Computed values

Task: estimate the r²SCAN+D3(BJ) result for Mg3STe2 [No. 164].
Answer: calculated minimum direct band gap 1.889 eV

Task: estimate the WC result for In2GaN3 [No. 44] (remark: doubtful: it includes the strain energy of another functional's geometry).
Answer: E_f -0.13 eV atom⁻¹

Task: estimate the PBE result for TaSbO5 [No. 107].
Answer: calculated VBM–CBM gap 2.04 eV

Q: What does vdW-DF-C09 give for RbAlPBr [No. 9] (+1.5% biaxial strain in the (100) plane)?
A: The mh* (harmonic average over directions) is 1.727 m0, the energy relative to the unstrained structure is 1.466 meV per atom and the mean biaxial stress (tension positive) is 0.512 GPa.

Q: What does SevenNet-0 (machine-learned potential) give for Ga2AlAs2Sb [No. 156] (remark: without LO-TO splitting)?
A: The highest optical phonon frequency at Γ is 281 1/cm.

Q: What does Tersoff (force field) give for Ge3Si13 [No. 8] (+1% uniaxial strain along [100])?
A: The V/N is 20.6 A^3/atom.

Q: What does GFN1-xTB (tight binding) give for Sn5Ge3 [No. 215]?
A: The V/N is 29.6 A^3/atom.

Q: What does GW (G₀W₀@PBE) give for zinc-blende aluminum monophosphide [No. 216] (+1.6% biaxial strain in the (001) plane, other dimensions held)?
A: The calculated VBM–CBM gap is 2.29 eV.
When unstrained AlP (zincblende, F-43m) is measured, the band gap is 2.45 eV (298 K, indirect).

Task: estimate the LDA result for TaNbC2 [No. 187].
Answer: elastic stiffness c13 150.8 GPa, elastic stiffness c33 784.4 GPa and elastic stiffness c44 67.21 GPa

Task: estimate the r²SCAN result for Hf2Zr3VN6 [No. 5].
Answer: shortest Hf–X distance (X in the first shell) 2.203 angstrom and maximum first-shell Hf–neighbour separation r_max 2.246 angstrom

Q: What does MEAM (force field) give for MnFeNi6 [No. 123] (-0.8% biaxial strain in the (001) plane)?
A: The V/N is 11.2 A^3/atom.

Task: estimate the PBEsol result for NaBiS2 (sodium bismuth disulfide) [No. 123].
Answer: V/N 22.4 A^3/atom

Task: estimate the PBE result for Zr2As3PS12 [Pm] (+0.75% shear strain between [001] and [010]).
Answer: average nearest-neighbor distance 2.186 angstrom, shortest Zr–X distance (X in the first shell) 2.589 angstrom and maximum first-shell Zr–neighbour separation r_max 2.925 angstrom

Q: What does PBE give for Si2GeO6 [No. 21] (-1.5% biaxial strain in the (100) plane)?
A: The V/N is 14.6 A^3/atom.

Q: What does PBEsol give for Ba2TiOF6 [No. 9] (-3% uniaxial strain along [010])?
A: The unit-cell edge length a is 11.49 angstrom, the b-axis length is 8.990 angstrom, the cell length c is 7.239 angstrom, the mass per unit volume is 4.986 g/cc, the average nearest-neighbor distance is 2.148 angstrom and the shortest Ti–X distance (X in the first shell) is 1.741 angstrom.
In experiments on Ba2TiOF6 (Cc), a = 11.446, b = 9.304, c = 7.252 Å (diffraction structure refinement, on the paper's own axes).

Q: What does PBE give for Cd5SSe2Te2 [No. 160] (-4.5% biaxial strain in the (0001) plane, other dimensions held)?
A: The energy relative to the unstrained structure is 44.29 meV per atom and the mean biaxial stress (tension positive) is -5.225 GPa.

Task: estimate the SCAN result for ScMoGa2 [No. 25] (+2% biaxial strain in the (001) plane).
Answer: calculated VBM–CBM gap 0.00 eV

Task: estimate the LDA result for InAlSe3 [No. 155].
Answer: V/N 22.7 A^3/atom

Task: estimate the revPBE result for Li2CuSb [No. 216] (+2% biaxial strain in the (001) plane).
Answer: energy relative to the unstrained structure 2.274 meV per atom and mean biaxial stress (tension positive) 1.138 GPa

Q: What does BLYP give for cubic perovskite cesium cadmium tribromide [No. 221]?
A: The arithmetic mean of the Voigt and Reuss shear moduli is 9.77 GPa, the Hill-averaged Young's modulus is 25.33 GPa, the elastic stiffness c11 is 35.33 GPa, the elastic stiffness c12 is 13.43 GPa and the elastic stiffness c44 is 9.05 GPa.
Measurements on CsCdBr3 (P63/mmc) find a shear modulus of 4.5 GPa (single crystal, G44=G55, approximate).

Q: What does PBEsol give for Ga3PAs2 [No. 156] (on the lattice of In3PAs2) (remark: doubtful: the k-mesh, or the interpolation on it, may be too coarse)?
A: The transverse elastic wave velocity in the polycrystal is 2.750 km/s and the θD from the mean sound velocity is 295.2 K.

Task: estimate the PBEsol result for TiSiC2 [No. 156].
Answer: mh* (harmonic average over directions) 0.330 m0, arithmetic mean of the Voigt and Reuss shear moduli 78.76 GPa, Hill-averaged Young's modulus 206.1 GPa, elastic stiffness c11 343.2 GPa and elastic stiffness c12 127.2 GPa

Task: estimate the MACE-MPA-0 (machine-learned potential) result for Mn2CoNiSb2 [No. 160] (+0.8% biaxial strain in the (11-20) plane).
Answer: V/N 17.2 A^3/atom

Task: estimate the PBE+D3(BJ) result for VHfSSe3 [No. 156] (spins ferromagnetic).
Answer: net magnetic moment μ 0.17 μB per atom

Task: estimate the LDA result for ScVI6 [P-31m] (remark: doubtful: it includes the strain energy of another functional's geometry).
Answer: E_f -1.21 eV atom⁻¹

Task: estimate the B3LYP result for ScPb2NbO6 [Pmm2] (-4.5% biaxial strain in the (010) plane, other dimensions held).
Answer: calculated minimum direct band gap 3.941 eV
Experimentally, unstrained ScPb2NbO6 (alloy, Pm-3m) has a band gap of 3.2 eV (optical absorption edge).

Task: estimate the PBEsol result for Nb2RuFe [No. 123].
Answer: N(E) within ~0.2 eV of EF 0.842 states/eV per atom, mean magnitude of the group velocity on the Fermi surface 3.285 10⁵ m/s, spin polarisation near the Fermi level 34.29 % and highest spin magnetic moment among all atomic sites 1.526 μ_B

Task: estimate the PET-OMat-S+D3(BJ) (machine-learned potential) result for Rb2SnO2 [No. 19] (-0.5% biaxial strain in the (001) plane).
Answer: energy relative to the unstrained structure 0.218 meV per atom and mean biaxial stress (tension positive) -0.298 GPa

Q: What does PET-OMat-S (machine-learned potential) give for Mn2Co3Pt3 [Pmm2]?
A: The lowest zone-centre optic mode frequency (negative when imaginary) is 92.88 1/cm.

Task: estimate the MACE-MPA-0 (machine-learned potential) result for NiAuSn8 [No. 21].
Answer: bulk modulus B0 54 GPa

Task: estimate the LDA result for HfZrO4 (hafnium zirconate) [No. 115].
Answer: lowest zone-centre optic mode frequency (negative when imaginary) 118.0 1/cm

Q: What does PBE give for omeiite (OsAs2) [Pnnm]?
A: The lowest zone-centre optic mode frequency (negative when imaginary) is 127.7 1/cm.